Simulation summary

With OFR2, we obtain for a neutral Se vacancy in Y2TeSe (space group P4mm) (32-atom cell) a mean density of states in a window of roughly ±0.4 eV centred on E<sub>F</sub> of 0.522 states/eV per atom. With hybrid DFT (HSE06), we obtain for Sc<sub>3</sub>BiTe<sub>2</sub> (001) (space group I4/mmm) (8.8 Å film) a WF of 2.99 eV. With DFT (r2SCAN), we obtain for RbWBr<sub>6</sub> (space group R-3m) a cell parameter a of 10.15 Å, a unit cell dimension c of 9.002 Å, a crystal density of 4.642 g/cc, a mean nearest-neighbour distance of 2.638 Å and an average distance d<sub>avg</sub> from W to the 6 nearest atoms of 2.490 Å. With DFT (r2SCAN), we obtain for Cd<sub>5</sub>Se<sub>4</sub>Te (100) (space group I-4) (4.9 Å film) an E<sub>vac</sub> − E<sub>CBM</sub> of 4.06 eV. With MACE-MPA-0 (machine-learned potential), we obtain for Cs<sub>3</sub>RbAg<sub>2</sub>PAs (space group Pm) a V/N of 35.7 Å^3/atom. With DFT (PBEsol), we obtain for a neutral C vacancy (next to 3 Nb and 3 Ti) in Ta2Nb2TiC5 (space group R3m) (40-atom cell) a mean density of states in a window of roughly ±0.4 eV centred on E<sub>F</sub> of 0.342 states/eV per atom. Calculations on V<sub>2</sub>Pd (space group P4/nmm) with DFT (PBEsol) yield a mean density of states in a window of roughly ±0.4 eV centred on E<sub>F</sub> of 0.944 states/eV per atom. With PET-OMAD-S (machine-learned potential), we obtain for LiAg3Cl4 (space group I-42m) a V/N of 24.0 Å^3/atom. Calculations on Ta<sub>2</sub>Fe<sub>7</sub>NiRh<sub>2</sub> (space group Cmm2) (close pair) with DFT (r2SCAN) (remark: doubtful) yield an E(pair) − E(isolated defects) of 0.028 eV. With HISS, we obtain for Br substituting for Te in Pt2Se3Te (space group P2/m) (1 in 4) a mean density of states in a window of roughly ±0.4 eV centred on E<sub>F</sub> of 0.230 states/eV per atom. With DFT-LDA, we obtain for Ca<sub>3</sub>Pt<sub>2</sub>In<sub>3</sub> (space group P31m) a mean density of states in a window of roughly ±0.4 eV centred on E<sub>F</sub> of 0.560 states/eV per atom. With hybrid DFT (HSE06), we obtain for a F<sub>O</sub> center (4-fold site) in Na<sub>4</sub>MoN<sub>2</sub>O<sub>2</sub> (space group P-1) (1 in 8) a cell parameter a of 5.829 Å, a b-axis length of 5.868 Å, a unit cell dimension c of 8.927 Å, a mean shortest interatomic distance from the doping site of 2.170 Å and a relative change in volume per atom of 0.934 %. With rev-vdW-DF2, we obtain for a sheet of Cu<sub>2</sub>MoCl<sub>6</sub> (space group R-3) (1 layer) a WF of 5.83 eV. With hybrid DFT (HSE06), we obtain for the (001) surface of SrGeN2 (space group P21/c) (5.2 Å film) an E<sub>vac</sub> − E<sub>CBM</sub> of 1.55 eV. Calculations on a Pd<sub>Pt</sub> center (site 1 of 5) in VPt<sub>14</sub>Zn (space group P4/mmm) (1 in 28) with DFT (r2SCAN) yield a cell parameter a of 5.520 Å, a unit cell dimension c of 7.853 Å, an average distance from the dopant site to its 12 nearest neighbors of 2.793 Å and a relative change in volume per atom of -0.153 %. With DFT (r2SCAN), we obtain for a neutral Pt vacancy (13-fold site) in SrCaPt8B2 (space group P-31m) (36-atom cell, from the pure elements) an energy of formation of 1.81 eV. With hybrid DFT (HSE06), we obtain for a (110) film of Zr2TaFe (about 9 Å thick, with Ru for the outermost Fe) a calculated band gap of 0.00 eV. With DFT (PBEsol), we obtain for a Vac<sub>Ir</sub><sup>×</sup> center in IrCu<sub>7</sub> (space group Fm-3m) (32-atom cell) a mean density of states in a window of roughly ±0.4 eV centred on E<sub>F</sub> of 0.491 states/eV per atom. With DFT (PBEsol), we obtain for tetrataenite (NiFe) a V/N of 10.9 Å^3/atom. In experiments on NiFe (P4/mmm), the volume is 11.49 Å³/atom (diffraction). Calculations on BaZrP<sub>2</sub> (space group R-3m) with hybrid DFT (HSE06) yield a calculated band gap of 0.00 eV. With PBEsol+D3(BJ), we obtain for the (001) surface of Sr2SiO4 (space group Fddd) (12.9 Å film) an IP of 5.55 eV. Calculations on a S<sub>Br</sub> center (site 1 of 3) in ZrIBr<sub>2</sub> (space group Amm2) (1 in 16) with rVV10 yield a substitution energy of -0.13 eV. Calculations on a Cu<sub>Co</sub> center in CoAl<sub>5</sub> (space group I4/mcm) (1 in 4) with DFT (PBEsol) yield a substitution energy of 1.28 eV. Calculations on Zr<sub>4</sub>TiZn (110) (space group P4/mmm) (4.4 Å film) with DFT-LDA yield a WF of 3.50 eV. Calculations on a Sb<sub>Te</sub> center in Ga<sub>2</sub>S<sub>2</sub>Te (space group I4<sub>1</sub>md) (1 in 8) with BEEF-vdW yield a net magnetic moment of the simulation cell (spin only) of 0.999 μ_B and a maximum atom-resolved spin moment of 0.314 μ_B. Calculations on a Vac<sub>In</sub><sup>×</sup> center (9-fold site) in NaInSb (space group P1) (36-atom cell) with DFT (r2SCAN) yield a mean outward relaxation of the nearest neighbours around the defect of -0.379 Å and a max. displacement of host atoms of 1.978 Å. Calculations on a Sb<sub>Cr</sub> center in AlB2-type CrB<sub>2</sub> (1 in 8) with r2SCAN+rVV10 yield a mean density of states in a window of roughly ±0.4 eV centred on E<sub>F</sub> of 0.341 states/eV per atom, a spin polarization P close to the Fermi level of 49.18 %, a net magnetic moment of the simulation cell (spin only) of 15.8 μ_B and a maximum atom-resolved spin moment of 2.664 μ_B. With DFT (r2SCAN), we obtain for Al substituting for Mn in K2MnH6 (space group Fm-3m) (1 in 4) a net magnetic moment of the simulation cell (spin only) of 10 μ_B and a maximum atom-resolved spin moment of 2.567 μ_B. Calculations on an Ir<sub>Pt</sub> center in CoPtCu<sub>2</sub> (space group P4mm) (1 in 8) with MS-B86bl (remark: doubtful: it includes the strain energy of another functional's geometry) yield a substitution energy of 0.70 eV. With r2SCAN-L, we obtain for a H<sub>i</sub><sup>×</sup> center in Ca<sub>2</sub>Ir<sub>2</sub>GaSi (space group P4mm) (24-atom cell) a mean density of states in a window of roughly ±0.4 eV centred on E<sub>F</sub> of 0.350 states/eV per atom. With sX-LDA, we obtain for AcTlSe<sub>2</sub> (11-20) (space group R-3m) (9.0 Å film) a calculated band gap of 2.10 eV. Calculations on SrZnCl<sub>4</sub> (space group C2/c) with DFT (PBEsol) yield a cell parameter a of 9.106 Å, a b-axis length of 14.26 Å and a unit cell dimension c of 6.439 Å.